formula; space group; method; formation enthalpy [eV/atom]; measured
PtNi; #6; r2SCAN; -0.09; PtNi (P4/mmm): formation enthalpy = -19 kJ/mol (298 K, calorimetry)
In5Hg3AuAg15; #164; r2SCAN; -0.02; -
Ti2Al2CsF15; #167; r2SCAN; -3.71; -
Ga5Au2Ir5; #99; r2SCAN; -0.30; -